Computed values

formula & space group & method & remark & volume [Å³ per atom] & experiment \\
\hline
3R-NbS$_2$ & - & rVV10 & - & 20.0 & - \\
W2MoReS8 & Pmm2 & GFN1-xTB (tight binding) & doubtful: it relaxed to a cell whose proportions differ from the given one's by over 8% & 17.3 & - \\
BaSrZr$_2$O$_6$ & #123 & PBEsol & doubtful & 14.3 & - \\
PtNiGe$_2$ & #26 & PBEsol & - & 14.8 & - \\
Sn$_4$S$_5$Te$_3$ & #160 & PBEsol & - & 26.7 & - \\
LaCuSbO & #129 & PBE & - & 20.9 & - \\
Al2SnO5 & Cmcm & LDA & - & 10.9 & - \\
Cd$_5$SeTe$_4$ & #160 & PET-OMat-S+D3(BJ) (machine-learned potential) & - & 33.4 & - \\
Hf$_6$W$_6$Bi$_3$Sb & #146 & PET-OMAD-S (machine-learned potential) & - & 18.9 & - \\
NaLiTaNbS$_6$ & #146 & MACE-MPA-0 (machine-learned potential) & - & 21.1 & - \\
PtNiGeSi & #31 & PET-OMat-S (machine-learned potential) & - & 14.6 & - \\
WC-type TaC & #187 & r²SCAN & - & 11.5 & TaC (Fm-3m): volume 11.04 Å³/atom (diffraction) \\
AlTaCSi & #160 & PBE & - & 13.3 & - \\
WCrPN & #156 & PBE & doubtful & 11.3 & - \\
MnCoPtNi & #25 & PBEsol & - & 12.3 & - \\
spinel Fe$_2$MnO$_4$ & - & MACE-MPA-0 (machine-learned potential) & not the ground state & 11.8 & volume 10.96 Å³/atom (diffraction) \\
pyrochlore La$_2$Ti$_2$O$_7$ & - & PBEsol & - & 12.7 & La2Ti2O7 (P21): volume 12.65 Å³/atom (diffraction) \\
Li$_2$ScSbS$_4$ & #12 & PBEsol & - & 18.6 & - \\
Li$_4$SO & #123 & r²SCAN & - & 11.5 & - \\
TiOCl & Pmmn & rVV10 & - & 16.4 & volume 17.06 Å³/atom (diffraction) \\
GaAl$_2$As$_3$ & #119 & PBEsol & - & 23.0 & - \\
Sc$_3$GaN$_4$ & #65 & LDA & - & 10.5 & - \\
CaSb2 & Cmcm & MACE-MPA-0 (machine-learned potential) & - & 29.5 & - \\
Si$_5$GeN$_8$ & #166 & MACE-MPA-0 (machine-learned potential) & - & 8.7 & - \\